DFT results

B₆P₅As (No. 8), neutral P vacancy (site 4 of 5), 36-atom cell, from the pure elements by DFT-r2SCAN => ΔEf 5.95 eV
MnO (No. 166) by PBEsol+U => largest single-site spin moment (m_max) 4.509 μ_B; vs experimental value: ordered moment = 4.61 μB (for Mn, 2 K, neutron powder diffraction)
ordered In₀.₅Al₀.₅Se (No. 8), neutral Al antisite on the In site (site 1 of 3), 36-atom cell by MS2 => calculated widest gap in the density of states around EF 1.544 eV, calculated HOMO-LUMO gap 1.544 eV
ordered W₀.₅Mo₀.₅Se₂ (No. 187), neutral Cu in an interstitial position, under +3% of biaxial strain in the (0001) plane, 24-atom cell, from the pure elements by PBE+D3(BJ) => ΔEf 1.65 eV
BeGeP₂ (No. 122), B replacing Be, 1 in 8 by DFT-PBEsol (remark: doubtful) => total spin magnetic moment of the cell 0.466 μ_B, largest single-site spin moment (m_max) 0.021 μ_B
WSeTe (No. 160), isolated sheet, 3 layers by PBE+rVV10L (remark: doubtful) => EA 3.23 eV
ordered Mg₀.₅Zn₀.₅O (No. 123) by DFT-PBE => polycrystalline shear modulus in the Voigt-Reuss-Hill approximation 88.17 GPa, aggregate Young's modulus Y (VRH) 223.3 GPa, energy of mixing ΔE_mix (reference states: MgO and ZnO, both in space group Fm3̄m) -5.248 meV/atom, ν_VRH 0.266, longitudinal wave velocity of the polycrystalline aggregate 7.371 km s⁻¹, speed of sound (shear waves, polycrystal) 4.160 km s⁻¹
Ga₂Al₃As₄Sb (No. 160), (112̄0) face, 6.2 Å film by PBE+D3(BJ) => ionization potential 5.02 eV
TiMoCo₆ (No. 187), neutral H in an interstitial position, 24-atom cell by AM05 => N(E) within ~0.4 eV of EF 1.065 states/eV per atom
CdHg₄STe₄ (No. 8) by PET-MAD-S 1.6 (machine-learned potential) => bulk modulus 41 GPa
Au (Im-3m) by DFT-PBE => N(E) within ~0.4 eV of EF 0.242 states/eV per atom
CuGaSSe (No. 9), I replacing S, under +0.75% of biaxial strain in the (001) plane ({001} on the underlying tetragonal axes), 1 in 8 by r²SCAN+D3(BJ)-ATM => substitution energy E_sub 2.36 eV
InGaScN₃ (No. 4) by DFT (LDA) => ΔEf -0.96 eV atom⁻¹
NiCu5 (C2/m) by DFT-PBE (remark: doubtful: it includes the strain energy of another functional's geometry) => ΔEf 0.03 eV atom⁻¹
Pt2GeSi, (100) film, about 7 Å thick (on the ordered crystal's own axes) by r²SCAN+SOC => work function 4.90 eV
Mg₂Cd₂Se₃Te (No. 25) by DFT-r2SCAN => calculated widest gap in the density of states around EF 1.564 eV, calculated HOMO-LUMO gap 1.564 eV
LiSrSb (Pnma), (010) surface, 7.1 Å film by DFT (LDA) => average nearest-neighbor distance ⟨dNN⟩ 2.854 angstrom, distance between the top and bottom atomic planes of the slab 6.700 angstrom, shortest nearest-neighbor distance 2.655 angstrom
GaBPAs (No. 160), neutral B antisite on the P site, 28-atom cell by DFT (LDA) => N(E) within ~0.4 eV of EF 0.147 states/eV per atom
SrPbTiSnO₆ (No. 216) by MACE-MPA-0 (machine-learned potential) (remark: doubtful: the cell and its end members may not have kept one structure) => energy of mixing ΔE_mix (reference states: Pb₂TiSnO₆ and Sr₂TiSnO₆, both in space group Fm3̄m) -6.754 meV/atom
GaPO₄ (No. 82) by DFT-PBEsol => average volume per atom 15.1 Å³/atom; vs experimental value: GaPO4 (P3121): volume = 12.74 Å³/atom (293 K, diffraction)
ordered Sn₀.₁Ge₀.₇Si₀.₂ (No. 160) by PET-OMat-S (machine-learned potential) => ΔEf 0.05 eV atom⁻¹
InSn, (010) film, about 10 Å thick ({110} on the underlying cubic axes) by WC => calculated energy gap 0.00 eV
MoAl₁₂ (No. 204), neutral interstitial Al, 26-atom cell by DFT-PBE => maximum atomic displacement in the host lattice 2.273 angstrom
tetragonal CsO₂ (No. 139) by optB86b-vdW => calculated energy gap 0.00 eV
ScAlO₃ (No. 161) by DFT-PBEsol => mh* (harmonic average over directions) 1.058 mₑ, polycrystalline shear modulus in the Voigt-Reuss-Hill approximation 103.3 GPa, aggregate Young's modulus Y (VRH) 262.3 GPa, C11 383.5 GPa, C12 178.2 GPa, C13 99.54 GPa; vs experimental value: ScAlO3 (perovskite, Pnma): shear modulus = 140 GPa (isotropic aggregate)
HfTiSi₂O₈ (No. 44) by DFT-PBE (remark: doubtful: it includes the strain energy of another functional's geometry) => energy of mixing ΔE_mix (reference states: TiSi₃O₈ and Hf₃TiO₈, both in space group Immm) 78.35 meV/atom
YSc₅N₆ (No. 164), neutral N vacancy (site 2 of 3), 36-atom cell, from the pure elements by DFT-PBEsol => ΔEf 3.25 eV
PtPd, thin film exposing the (100) face, about 9 Å thick ({111} on the underlying cubic axes), with Ni for the outermost Pd by DFT-PBE => calculated energy gap 0.00 eV
Cu₂GeSe₄ (No. 121), (1 0 1) face, 9.5 Å film by DFT-PBEsol => calculated energy gap 0.00 eV
Mg2Zn3O5 (C2/m), (100) surface, 13.6 Å film by DFT-PBE => calculated energy gap 1.25 eV; vs experimental value: Zn0.6Mg0.4O (alloy, wurtzite, P63mc): optical gap = 4.35 eV (film, 298 K, direct-gap plot, excitonic edge, barrier layer, optical transmittance)
WMoSe₃Te (No. 12), isolated sheet, 1 layer by DFT-r2SCAN => average electron effective mass 0.48 mₑ
ordered Sc₀.₇₅In₀.₂₅N (No. 12), Al replacing In, 1 in 4 by DFT-r2SCAN => substitution energy E_sub -2.35 eV